- Rb₂ScInI₄Br₂ in P1̄: PBEsol low-frequency dielectric constant 13.1
- PtIrNi₂Al₄ in Pmm2: PBEsol ΔE_f -0.79 eV per atom
- Ba₂Br₅ in Ibam: PET-MAD-S 1.6 (machine-learned potential) frequency of the lowest Γ-point optical mode (negative values denote imaginary frequencies) 42.76 cm⁻¹
- ordered FrCs₀.₅K₁.₅I₃ in C2/m: PBEsol bulk modulus K 11 GPa
- YRuGa in P6̄2m: LDA density of electronic states g(E) within roughly 0.2 eV on either side of the Fermi level 0.759 states/eV per atom
- lonsdaleite silicon: HSE12 (remark: without LO-TO splitting) highest-frequency Γ mode without LO–TO splitting 531 cm⁻¹; vs measured: highest zone-centre phonon 516 cm⁻¹ (4-layer polytype, powder, Raman at room temperature)
- Al₆PAs₅ in P4̄m2: r2SCAN (remark: without LO-TO splitting) highest-frequency Γ mode without LO–TO splitting 441 cm⁻¹
- Cd2HfO4 in C2/m, +2.25% biaxial strain in the (001) plane: LDA computed E_gap 1.76 eV
- Al4BP5 in R3m: LDA average volume per atom 18.4 Å^3/atom
- Hf6NiGe2 in P-62m, +0.5% uniaxial strain along [0001]: PBEsol density of electronic states g(E) within roughly 0.2 eV on either side of the Fermi level 0.916 states/eV per atom, strain energy 0.194 meV atom⁻¹, σ_uniaxial (tensile > 0) 0.512 GPa
- ordered Mg₁.₅Zn₀.₅GeO₄ in R3̄m: DD-r²SCANH+SOC computed minimum direct energy gap 6.062 eV
- Y₂Si₃ in Imm2: MACE-MPA-0 (machine-learned potential) bulk modulus K 77 GPa
- LaGd₂Pb₉ in P3̄m1: HSE06 density of electronic states g(E) within roughly 0.4 eV on either side of the Fermi level 0.544 states/eV per atom, spin polarization P close to the Fermi level 3.71 %, largest local magnetic moment (spin contribution) 7.222 μB, ΔE_mix vs. Pm3̄m GdPb₃ and Pm3̄m LaPb₃ -0.680 meV atom⁻¹
- VRuIrGa in F4̄3m, pressurized to 3 GPa: MACE-MPA-0 (machine-learned potential) (remark: without LO-TO splitting) highest-frequency Γ mode without LO–TO splitting 231 cm⁻¹
- HfRh2Ga in I4/mmm: WC density of electronic states g(E) within roughly 0.2 eV on either side of the Fermi level 0.267 states/eV per atom, Fermi velocity averaged over the Fermi surface 7.025 10⁵ m/s
- Ca₆GeO₈ in Fm3̄m: r2SCAN hole effective mass (harmonic mean over directions) 1.480 m_0
- ordered In₀.₂Ga₀.₈Sb in I4̄m2: SevenNet-l3i5 (machine-learned potential) average volume per atom 31.0 Å^3/atom
- CsSbTe₂ in R3m: PBEsol (remark: doubtful) direction-averaged optical dielectric constant 13.01, n_∞ (orientational average) 3.607
- DyRuSi₃ in I4mm: MACE-MPA-0 (machine-learned potential) stiffness matrix element C44 50.97 GPa, ν (Hill average) 0.335, longitudinal sound speed in the polycrystalline material 5.039 km s⁻¹, shear sound speed (polycrystalline) 2.511 km s⁻¹, elastic Debye temperature θ_D 324.1 K
- ScGaAl2N4 in P-42m, +1% biaxial strain in the (001) plane: PBEsol computed E_gap 2.92 eV
- GaSi2Ge in R3m: rev-vdW-DF2 computed E_gap 0.00 eV
- Cd2Zn2S3Se in P3m1: PBEsol bulk modulus K 64 GPa
- HfRhP in P6̄2m: MACE-MPA-0 (machine-learned potential) G_Hill 75.49 GPa, Young's modulus (Voigt–Reuss–Hill average) 199.6 GPa, stiffness matrix element C11 275.5 GPa, stiffness matrix element C12 128.4 GPa, stiffness matrix element C13 151.0 GPa, stiffness matrix element C33 267.5 GPa
- SrCuAgGeS3Se in P1, at 4 GPa: BEEF-vdW average volume per atom 21.3 Å^3/atom